Computed values

DFT (PBEsol) predicts that paraelectric lithium niobate (R-3c, No. 167) (-1.5% biaxial strain in the (0001) plane) has an elastic strain energy of 4.755 meV per atom and an average in-plane normal stress (+ tensile, − compressive) of -4.518 GPa.

DFT (LDA) predicts that V2MnRu (P4/mmm) has an electronic density of states near the Fermi level (within about 0.2 eV) of 0.815 states/eV per atom and a mean magnitude of the group velocity on the Fermi surface of 2.990 10⁵ m/s.

WC predicts that MoVN2 (P4/mmm, No. 123) has an electronic density of states near the Fermi level (within about 0.2 eV) of 0.752 states/eV per atom and a mean magnitude of the group velocity on the Fermi surface of 4.245 10⁵ m/s.

In the lab, TaN (hcp) shows a Young's modulus of 575.6 GPa. PET-OMat-S (machine-learned potential) predicts that δ-TaN (Fm-3m) has a shear modulus (VRH average) of 73.64 GPa, a polycrystalline Young's modulus (Hill) of 204.1 GPa, an elastic stiffness constant C11 of 599.8 GPa, an elastic stiffness constant C12 of 145.8 GPa, an elastic stiffness constant C44 of 26.30 GPa and a Poisson's ratio (Hill) of 0.386.

DFT (PBE) gives TiTaNb2N4 (P4/mmm, No. 123) (at 4.5 GPa) an electronic density of states near the Fermi level (within about 0.2 eV) of 0.457 states/eV per atom.

DFT (r2SCAN) predicts that MnNi3 (P4/mmm) (remark: doubtful) has an electronic density of states near the Fermi level (within about 0.4 eV) of 1.159 states/eV per atom.

GFN1-xTB (tight binding) predicts that PbSi9 (I-4m2, No. 119) (remark: without LO-TO splitting) has a maximum zone-center phonon frequency (no LO-TO splitting) of 428 cm-1.

PBE+D3(BJ) predicts that Ga3AlSb4 (Cm, No. 8) (Cm order with 46% unlike pairs) has a V/N of 29.4 Å^3/atom.

In experiments on BaTiO3 (Amm2), the refractive index is 2.395 (orthorhombic, at 589 nm, least principal value). In experiments on BaTiO3 (P4mm), the electronic permittivity is 5.8 (square of refractive index). DFT (PBE) predicts that orthorhombic barium titanate has a lowest optical-branch frequency at the BZ center (negative for an imaginary mode) of -61.63 cm-1, an ε∞ (isotropic average) of 5.665 and a directionally averaged long-wavelength refractive index of 2.380.

PET-OMAD-S (machine-learned potential) predicts that TiMoN (R3m, No. 160) (remark: without LO-TO splitting) has a maximum zone-center phonon frequency (no LO-TO splitting) of 595 cm-1.

PBE+D3(BJ) predicts that TaNBr (P3m1) (at 1.5 GPa) has a V/N of 16.7 Å^3/atom.

DFT (PBEsol) gives LiCuH2 (P4/mmm, No. 123) an electronic density of states near the Fermi level (within about 0.2 eV) of 0.119 states/eV per atom.

DFT (PBE) predicts that Al5InAsSb5 (Cm, No. 8) has a V/N of 30.0 Å^3/atom.

DFT (PBEsol) predicts that LiAlS2 (P3m1) (remark: doubtful) has a hole effective mass (harmonic mean over directions) of 0.921 mₑ.

PBE0@PBE predicts that 3R-molybdenum disulfide has a calculated lowest direct bandgap of 2.937 eV.

Experiment gives Fe3PO7 (R3m) an ordered moment of 4.14 μB (for Fe, at 4.5 K, by neutron diffraction, on a powder). mBJ gives grattarolaite (Fe3PO7) (remark: not the ground state) a highest spin magnetic moment among all atomic sites of 4.185 Bohr magnetons.

GLLB-SC gives Ge2SiN4 (Cc, No. 9) a me* of 0.30 mₑ.

PET-OMAD-S (machine-learned potential) predicts that CdSiN2 (P3m1, No. 156) (remark: without LO-TO splitting) has a maximum zone-center phonon frequency (no LO-TO splitting) of 1064 cm-1.

DFT (PBEsol) predicts that BaHgPbSe3 (P-6, No. 174) has a calculated band gap Eg of 0.89 eV.

DFT (PBE) gives Bi2TiWO8 (C2, No. 5) (+1.2% uniaxial strain along [010]) a largest W–ligand distance in the first coordination shell of 1.890 Å and an average strain perpendicular to the loading direction of -0.177 %.

As measured, CsGeI3 (R3m) has a band gap of 1.63 eV. AM05 predicts that cubic cesium germanium iodide has a calculated band gap Eg of 0.40 eV.

DFT (PBE) gives PbFe2ZrO6 (R3, No. 146) (+1% uniaxial strain along [0001]) a highest spin magnetic moment among all atomic sites of 3.746 Bohr magnetons, an elastic strain energy of 0.410 meV per atom and a uniaxial stress σ (positive in tension) of 1.305 GPa.

hybrid DFT (HSE06) gives Mg3CdO4 (Pm-3m, No. 221) (+1% biaxial strain in the (110) plane) a calculated band gap Eg of 2.60 eV.

DFT (PBE) gives FeCo2NiB2 (Cm, No. 8) an electronic density of states near the Fermi level (within about 0.2 eV) of 1.036 states/eV per atom, a spin polarisation of the electronic states near the Fermi level of -53.48 % and a highest spin magnetic moment among all atomic sites of 2.116 Bohr magnetons.